ZrPtGe [Pnma], -0.5% biaxial strain in the (001) plane by AM05 → calculated E<sub>g</sub> 0.00 eV
chalcopyrite CdSnAs<sub>2</sub>, +1.5% isotropic strain within the (110) plane by PBEsol → calculated E<sub>g</sub> 0.00 eV; vs lab value: unstrained CdSnAs2 (chalcopyrite, I-42d): band gap = 0.26 eV (298 K)
Cs2La2Bi2S [I4/mmm] by PBEsol → calculated E<sub>g</sub> 0.00 eV
TiIrCuAl<sub>5</sub> [P3m1, no. 156], +3% isotropic strain within the (0001) plane by HSE06 → calculated E<sub>g</sub> 0.00 eV
Mn3Pt2Fe3 [R-3m] by HSE06 (remark: not the ground state) → calculated E<sub>g</sub> 0.00 eV
CoPt<sub>3</sub>Ni<sub>3</sub> [Imm2, no. 44], at the lattice parameters of CoAu<sub>3</sub>Ni<sub>3</sub> by HISS → calculated E<sub>g</sub> 0.00 eV
Hf<sub>2</sub>MoS<sub>6</sub> [R-3, no. 148], external pressure of 2 GPa by LDA (VWN) → calculated E<sub>g</sub> 0.00 eV
Mn<sub>2</sub>NiAl<sub>3</sub> [P4/mmm, no. 123] by SOGGA → calculated E<sub>g</sub> 0.00 eV
NaLiB<sub>2</sub>C<sub>2</sub> [P-6m2, no. 187], ε_[0001] = +2%, uniaxial by MS2 → calculated E<sub>g</sub> 1.02 eV
Au8In2Bi [P-1], +1.6% biaxial strain in the (100) plane, other dimensions held by PBEsol → calculated E<sub>g</sub> 0.00 eV
MgZn<sub>2</sub>Cl<sub>6</sub> [C2/m, no. 12], -2.25% isotropic strain within the (001) plane by r2SCAN → calculated E<sub>g</sub> 5.13 eV
Hg4Zn4S7Se [P3m1] by r2SCANh → calculated E<sub>g</sub> 1.02 eV
monoclinic Ga<sub>2</sub>Se<sub>3</sub>, shear strain of +1.8% between the [100] and [010] directions by TM → calculated E<sub>g</sub> 1.43 eV; vs lab value: unstrained Ga2Se3 (Cc): band gap = 2.28 eV (optical absorption edge)
WCo<sub>3</sub>Si<sub>5</sub> [I-4m2, no. 119], (001) in-plane biaxial strain of +1.6%, no out-of-plane cell relaxation by HISS+SOC → calculated E<sub>g</sub> 0.00 eV
Hf<sub>3</sub>Co<sub>2</sub>Ni<sub>2</sub>Si<sub>5</sub> [Pmm2, no. 25], external pressure of 12 GPa by HSE06 → calculated E<sub>g</sub> 0.00 eV
FrLiHgS<sub>2</sub> [I-4m2, no. 119] by HSE06 → calculated E<sub>g</sub> 2.08 eV